Simulation summary

With HSE06, we obtain for Al2 O5 W1 in P2_1/c, monoclinic a calculated band gap of 0.09 eV. Calculations on Co2 Ge1 La2 Si1 in P4mm, tetragonal with r²SCAN yield a density of 6.71 g/cm³, an energy above competing phases of 56 meV/atom, a cohesive energy of 4.92 eV/atom and a states at Fermi level of 0.37 per eV per atom. With r²SCAN, we obtain for Ag1 Ca3 O4 in Pm-3m, cubic a density of 4.55 g/cm³, an energy above competing phases of 7 meV/atom, a cohesive energy of 5.03 eV/atom and a states at Fermi level of 0.16 per eV per atom. Calculations on Cu5 Li5 Na4 Si1 Te9 in C222_1, orthorhombic with HSEsol yield a density of 4.91 g/cm³ and an energy above competing phases of 51 meV/atom. Calculations on B4 C1 N4 in P3m1, trigonal with HSE06 yield a calculated band gap of 2.75 eV. Calculations on Ga2Sn2O5 in P21/c with r2SCAN+rVV10 yield a volume of 13.3 Å³ per atom. With r²SCAN, we obtain for B2 Mn4 Ni1 Si1 in I4/mcm, tetragonal a volume of 10.3 Å³ per atom. Calculations on CuPdO2 in Pmmm with r2SCAN+U yield a formation energy of -0.71 eV per atom. With r²SCAN, we obtain for Ge1 Ir1 in P6_3/mmc, hexagonal a bulk modulus of 207 GPa. Calculations on FeVO4-II with r2SCAN+U yield a bulk modulus of 101 GPa. As measured, FeVO4 (P2/c) has a bulk modulus of 174 GPa (high-pressure powder XRD). Calculations on F1 H6 Mn1 O11 Zn5 in P3m1, trigonal with r²SCAN yield a net magnetic moment of 0.00 μB per atom. Calculations on As1 Co3 Re1 S7 Zn2 in P-43m, cubic with HSE06 yield a calculated band gap of 1.32 eV. With r2SCAN+rVV10, we obtain for Nb2 Se5 in C2/m, monoclinic (remark: the magnetic order is undecided) a net magnetic moment of 0.00 μB per atom. Calculations on a Fe3 Ga2 Ge1(10-13) slab in P6/mmm, hexagonal with r²SCAN yield a surface energy of 1.81 J/m². Calculations on Y2Mg2RuIr4Zn3 in Pm with r²SCAN yield a formation energy of -0.54 eV per atom. With r²SCAN, we obtain for an Al1 F1 Mo1 O4(110) slab in C2/c, monoclinic an ionization potential of 9.04 eV.